{"compound": "Ga5As5H5IBr4", "space_group": "Cm", "method": "HSE06 hybrid DFT", "calculated energy gap [eV]": 1.6}
{"compound": "GaInSe3", "space_group": "P61", "method": "TASK", "calculated energy gap [eV]": 2.6}
{"compound": "Sn5SeS4", "space_group": "Cmc21", "method": "HSE06 hybrid DFT", "calculated energy gap [eV]": 1.6, "lab value": "SnS0.8Se0.2 (alloy, orthorhombic, Pnma): smallest direct gap = 1.2 eV (film, UV-Vis transmission)"}
{"compound": "MgBe2V2O8", "space_group": "P-3", "method": "HSE06 hybrid DFT", "calculated energy gap [eV]": 5.0}
{"compound": "Be2AlPN4", "space_group": "Pmn21", "method": "HSE06 hybrid DFT", "calculated energy gap [eV]": 6.5}
{"compound": "ZrSc2S5", "space_group": "C2/m", "method": "r2SCAN meta-GGA", "calculated energy gap [eV]": 1.4}
{"compound": "Na3Mg6ScP6O24", "space_group": "R-3c", "method": "HSE06 hybrid DFT", "calculated energy gap [eV]": 6.4}
{"compound": "Na2Si2O5", "space_group": "P21", "method": "HSE06 hybrid DFT", "calculated energy gap [eV]": 6.3}
{"compound": "In2Sc4O9", "space_group": "P-3c1", "method": "HSE06 hybrid DFT", "calculated energy gap [eV]": 5.0}
{"compound": "Ca4SbBr5", "space_group": "I41/amd", "method": "HSE06 hybrid DFT", "calculated energy gap [eV]": 2.7}
{"compound": "HgTa2", "space_group": "I4/mmm", "method": "r2SCAN meta-GGA", "calculated energy gap [eV]": 0.0}
{"compound": "CuNOF4", "space_group": "C2/m", "method": "HSE06 hybrid DFT", "calculated energy gap [eV]": 3.5}
{"compound": "ScAgTeSe", "space_group": "P3m1", "method": "HSE06 hybrid DFT", "calculated energy gap [eV]": 0.9}
{"compound": "InCdPS", "space_group": "Pmn21", "method": "HSE06 hybrid DFT", "calculated energy gap [eV]": 1.6}
{"compound": "CoFeB2", "space_group": "Pmn21", "method": "r2SCAN meta-GGA", "calculated energy gap [eV]": 0.0}
{"compound": "ThNa2Br6", "space_group": "Pnnm", "method": "HSE06 hybrid DFT", "calculated energy gap [eV]": 5.4}
{"compound": "PdKCsC2", "space_group": "P41212", "method": "r2SCAN meta-GGA", "calculated energy gap [eV]": 1.8}
{"compound": "MoTeSe", "space_group": "P-3m1", "method": "HSE06 hybrid DFT", "calculated energy gap [eV]": 0.9}
{"compound": "HgSbO3", "space_group": "C2/m", "method": "HSE06 hybrid DFT", "calculated energy gap [eV]": 2.0}
{"compound": "AlCuSi2As4", "space_group": "I-42m", "method": "DD-r2SCANH with spin-orbit coupling", "calculated energy gap [eV]": 0.6}
{"compound": "ZnSi2", "space_group": "P63/mmc", "method": "HSE06 hybrid DFT", "calculated energy gap [eV]": 0.0}
{"compound": "Ag3LiSi2O6", "space_group": "Pca21", "method": "HSE06 hybrid DFT", "calculated energy gap [eV]": 2.3}
{"compound": "PbO2", "space_group": "Pnma", "method": "HSE06 hybrid DFT", "calculated energy gap [eV]": 0.6, "lab value": "PbO2 (β, P42/mnm): optical gap = 1.7 eV"}
{"compound": "Co3Ge2As", "space_group": "P-62m", "method": "r2SCAN meta-GGA", "calculated energy gap [eV]": 0.0}
{"compound": "FeTaAs", "space_group": "F-43m", "method": "HSE06 hybrid DFT", "calculated energy gap [eV]": 1.7}
{"compound": "WMg3O5", "space_group": "C2/m", "method": "r2SCAN+U", "calculated energy gap [eV]": 1.6}
{"compound": "PtGeTe", "space_group": "P213", "method": "HSE06 hybrid DFT", "calculated energy gap [eV]": 0.5}
{"compound": "AlZnSiAsTe3", "space_group": "Cm", "method": "HSE06 hybrid DFT", "calculated energy gap [eV]": 0.5}
{"compound": "Si4B30As4P", "space_group": "P-1", "method": "HSE06 hybrid DFT", "calculated energy gap [eV]": 3.2}
{"compound": "Ti5Zr3Bi8O28", "space_group": "P1", "method": "r2SCANh", "calculated energy gap [eV]": 3.8}
{"compound": "cubic perovskite SrGeO3", "method": "r2SCAN meta-GGA", "calculated energy gap [eV]": 0.9, "lab value": "band gap = 2.7 eV (cubic perovskite)"}
{"compound": "HfPb2O4", "space_group": "Pbam", "method": "B3LYP", "calculated energy gap [eV]": 3.3}